Simulation summary

formula	space group	system	measured	functional	calculated band gap [eV]
BaZrO3	Pm-3m	on the lattice of BaTiO3	unstrained BaZrO3 (cubic perovskite, Pm-3m): band gap = 5.33 eV	LDA	3.3
Pb$_{3}$SeTe$_{2}$	No. 15	-	-	PBEsol	0.4
4H-silicon carbide	-	+1.2% biaxial strain in the (0001) plane	unstrained SiC (4H, P63mc): band gap = 3.3 eV (approximate)	r2SCAN	2.6
SnSi$_{2}$O$_{6}$	No. 21	+2.4% uniaxial strain along [010], other dimensions held	-	HSE06@PBE	5.0
Ni$_{5}$CoSi$_{2}$Ge	No. 38	on the lattice of Pd5CoSi2Ge	-	TPSS	0.0
Sr$_{2}$InVO$_{6}$	No. 123	-	-	r²SCAN+rVV10	0.0
Cu2InGaO4	P2/m	-	-	GW (G0W0@PBE)	1.7
1T-hafnium diselenide	No. 164	-	band gap = 1.13 eV (n-type)	r2SCAN	0.6
MgZnTe$_{2}$	No. 115	-	-	HSE06@PBE	2.4
In$_{2}$AsP	No. 156	-1% biaxial strain in the (0001) plane	-	B3PW91	1.0
GeSi5N8	Pm	-1% uniaxial strain along [010]	-	LAK	5.1
VNiSi	No. 216	-	-	PW91	0.0
WMoS$_{4}$	No. 187	on the lattice of WMoSe4	unstrained WMoS4 (alloy, P63/mmc): band gap = 1.4 eV (photoluminescence at ambient conditions)	r²SCAN+rVV10	0.4
Pt4GeSi	P-6m2	at 2.5 GPa	-	SCAN	0.0
zirconium titanate	No. 8	-	ZrTiO4 (alloy, Pbcn): band gap = 3.65 eV (diffuse reflectance at room temperature)	HSE06	4.7
AgCu$_{2}$Sn	No. 187	-	-	rSCAN	0.0